DFT results

GGA-PBEsol gives hexagonal KCdAs (P63/mmc) (compare: structure) a volume in PBEsol of 29.27 Å³ per atom and a formation energy in PBEsol of -0.388 eV per atom.

GGA-PBEsol gives orthorhombic SbBO3 (Pna21) (compare: mixture) a volume in PBEsol of 13.53 Å³ per atom and a formation energy in PBEsol of -1.846 eV per atom.

GGA-PBEsol gives orthorhombic titanium diphosphide (TiP2) (Pnma) (compare: mixture) a volume in PBEsol of 13.73 Å³ per atom and a formation energy in PBEsol of -0.963 eV per atom.

GGA-PBEsol predicts that CaFe2O4 (Fd-3m) (compare: mixture) has a volume in PBEsol of 10.95 Å³ per atom, a formation energy in PBEsol of -1.703 eV per atom and a largest moment on an atom in PBEsol of 3.03 μB. Measurements on CaFe2O4 (Pnma) find a formation enthalpy of -1476.5 kJ/mol (298 K).

GGA-PBEsol gives alpha-Al4SiC4 (compare: mixture) a volume in PBEsol of 11.21 Å³ per atom and a formation energy in PBEsol of -0.084 eV per atom. Measurements on Al4SiC4 (P63mc) find a volume of 11.20 Å³/atom (298 K, diffraction).